* SnPbHf2O6 (space group Amm2), +2% biaxial strain in the (010) plane, other dimensions held: GGA-PBE harmonic mean of the directional hole effective masses 0.650 m0
* MgZn2O3 (space group R3), +2.4% biaxial (0001) strain at constant perpendicular cell length: rigid-ion Morse (force field) ΔE vs. the undeformed cell 12.98 meV/atom, average in-plane stress (tensile positive) 6.944 GPa
* GdAsP2 (space group C2/m): PBE+U formation energy -0.60 eV atom⁻¹
* WMoN2 (space group Pmm2), +1.5% axial strain in the [010] direction: r2SCAN meta-GGA lowest zone-centre optic mode frequency (negative when imaginary) 87.92 cm⁻¹
* B2 ruthenium monosilicide: LDA (VWN) computed bandgap 0.00 eV [experiment: RuSi (P213): band gap 0.31 eV (activated resistivity)]
* PbSnO2S (space group P4/mmm): GGA-PBE mass per unit volume 7.373 g/cc, average nearest-neighbor distance 2.338 Å, cell parameter a 4.128 Å, cell length c 5.153 Å, avg. NN distance at the Sn site (4 neighbors) 2.064 Å
* HfFeSb (space group Pmc21): GGA-PBE maximum local spin moment 1.240 μB
* Pb3HfTi2O9 (space group Pmm2): r2SCAN meta-GGA (remark: doubtful) harmonic mean of the directional hole effective masses 0.534 m0